First-principles data

compound  symmetry  system  functional  result  experimental value
Sc4CoCu2Ga  R-3m  -  r2SCAN  length of lattice vector a 4.569 Å; c 22.36 Å; density 5.368 g cm⁻³; average nearest-neighbour interatomic distance 2.721 Å  -
ferruccite (sodium fluoborate)  Cmcm  +1.2% uniaxial strain along [001]  PBEsol  length of lattice vector a 6.829 Å; b-axis lattice constant 6.148 Å; c 6.917 Å; density 2.511 g cm⁻³; average nearest-neighbour interatomic distance 1.566 Å; shortest center-to-vertex distance in the Na coordination polyhedron 2.340 Å  NaBF4 (Cmcm): a = 6.842, b = 6.272, c = 6.795 Å (293 K, synchrotron powder XRD, on the paper's own axes); unstrained NaBF4 (Cmcm): density = 2.47 g/cm³ (293.15 K)
ZrTiSi  P-62m  -  r2SCAN  length of lattice vector a 7.026 Å; c 3.704 Å; density 5.259 g cm⁻³; average nearest-neighbour interatomic distance 2.669 Å  -
UNi5  F-43m  -  r2SCAN  length of lattice vector a 6.696 Å; density 11.76 g cm⁻³; average nearest-neighbour interatomic distance 2.492 Å; shortest center-to-vertex distance in the U coordination polyhedron 2.778 Å; longest U–neighbour distance in the first coordination sphere 2.899 Å  a = 6.783 Å (PdBe5 type), density = 11.31 g/cm³ (face-centered cubic)
MoRu2Al6  Fmmm  +1% biaxial strain in the (001) plane  r2SCAN  length of lattice vector a 4.529 Å; b-axis lattice constant 8.540 Å; c 13.38 Å; density 5.903 g cm⁻³; average nearest-neighbour interatomic distance 2.577 Å; shortest center-to-vertex distance in the Mo coordination polyhedron 2.631 Å  -
Hf2ZrVN4  Pmmm  at 3 GPa  r2SCAN  length of lattice vector a 3.183 Å; b-axis lattice constant 4.470 Å; c 6.268 Å; density 10.34 g cm⁻³; average nearest-neighbour interatomic distance 2.210 Å; shortest center-to-vertex distance in the V coordination polyhedron 2.200 Å  -
TaSn2Pt2Se10  C2/m  -  r²SCAN+D3(BJ)  length of lattice vector a 32.03 Å; b-axis lattice constant 3.744 Å; c 5.948 Å; density 7.442 g cm⁻³; average nearest-neighbour interatomic distance 2.571 Å; lattice angle β of the conventional cell 90.48 °  -
NiGaSi2O6  R3  R3 order with 100% unlike pairs  r2SCAN  length of lattice vector a 4.848 Å; c 12.62 Å; density 5.443 g cm⁻³; average nearest-neighbour interatomic distance 1.813 Å  -
Co3Pd5  P4/mmm  +1.5% biaxial strain in the (001) plane  PBEsol  length of lattice vector a 2.705 Å; c 14.54 Å; density 11.06 g cm⁻³; average nearest-neighbour interatomic distance 2.577 Å; shortest center-to-vertex distance in the Pd coordination polyhedron 2.566 Å; longest Pd–neighbour distance in the first coordination sphere 2.797 Å  -
CsScS2  P6_3/mmc  -  r2SCAN  length of lattice vector a 3.883 Å; c 15.91 Å; density 3.867 g cm⁻³; average nearest-neighbour interatomic distance 2.833 Å  -
Fe3Co3Pd2  P4mm  at 12 GPa  PBEsol  length of lattice vector a 2.727 Å; c 12.19 Å; density 10.20 g cm⁻³; average nearest-neighbour interatomic distance 2.410 Å; shortest center-to-vertex distance in the Fe coordination polyhedron 2.331 Å; longest Fe–neighbour distance in the first coordination sphere 2.804 Å  -
arsenic(II) sulfide  C2/c  -  r²SCAN+D3(BJ)  length of lattice vector a 9.941 Å; b-axis lattice constant 9.240 Å; c 8.910 Å; density 3.562 g cm⁻³; average nearest-neighbour interatomic distance 2.233 Å; lattice angle β of the conventional cell 102.8 °  a = 9.958, b = 9.311, c = 8.867 Å (single crystal, single-crystal X-ray diffraction, on the paper's own axes); AsS (P21/c): density = 3.5 g/cm³
Sn6H16O4P2  P-1  -  HSE06+D3  length of lattice vector a 5.716 Å; b-axis lattice constant 7.525 Å; c 11.35 Å; density 3.109 g cm⁻³; average nearest-neighbour interatomic distance 1.557 Å; shortest center-to-vertex distance in the Sn coordination polyhedron 1.696 Å  -
VWZn  P3m1  +2% biaxial strain in the (11-20) plane  r2SCAN  length of lattice vector a 4.452 Å; c 2.619 Å; density 11.29 g cm⁻³; average nearest-neighbour interatomic distance 2.619 Å; shortest center-to-vertex distance in the Zn coordination polyhedron 2.619 Å; longest Zn–neighbour distance in the first coordination sphere 3.146 Å  -
C2H8MgN2O4Se2  P21/c  at 8 GPa  HSE06+D3  length of lattice vector a 6.956 Å; b-axis lattice constant 9.182 Å; c 5.958 Å; density 2.760 g cm⁻³; average nearest-neighbour interatomic distance 1.153 Å; mean first-shell distance ⟨R⟩ for the Se site 1.760 Å  -
Cu3AlTe4  I-42m  -1% uniaxial strain along [001]  r2SCAN  length of lattice vector a 5.933 Å; c 11.87 Å; density 5.785 g cm⁻³; average nearest-neighbour interatomic distance 2.558 Å; shortest center-to-vertex distance in the Te coordination polyhedron 2.547 Å; longest Te–neighbour distance in the first coordination sphere 2.633 Å  -